First-principles data

Crystal & Space group & Functional & Average volume per atom [Å^3/atom] & experiment \\
\hline
ZrGe$_2$O$_6$ & P$\bar{3}$1m, No. 162 & r²SCAN & 10.5 & - \\
NiPdTe (nickel palladium telluride) & P4/nmm, No. 129 & r²SCAN & 16.9 & - \\
TlTaSe$_3$ (thallium tantalum selenide) & Pnma, No. 62 & r2SCAN+rVV10 & 25.7 & - \\
BeB$_2$ (beryllium boride) & Cmcm, No. 63 & r²SCAN & 7.7 & - \\
In$_5$Se$_5$Br & Pmn2$_1$, No. 31 & r2SCAN+rVV10 & 26.8 & volume = 26.48 Å³/atom (diffraction) \\
LiCrSi2O6 & C2/c & r2SCAN+U & 10.2 & volume = 10.15 Å³/atom (335 K, diffraction) \\
La$_2$SnSe (lanthanum tin selenide) & R$\bar{3}$m, No. 166 & HSE06 & 32.2 & - \\
BaAgTeF & P4/nmm, No. 129 & r2SCAN+rVV10 & 24.6 & - \\